First-principles data

| Crystal | Space group | Functional | Result | measured |
|---|---|---|---|---|
| chromium phosphorus tetrasulfide (CrPS4) | C2/m | r²SCAN | largest on-site spin moment 2.761 μ_B | ordered moment = 2.8 μB (for Cr, 3 K, neutron powder diffraction) |
| Mg3Hg | P63/mmc | GGA-PBE | calculated Eg 0.0 eV | band gap = 0 eV (hP8 (Na3As), a metal, no gap) |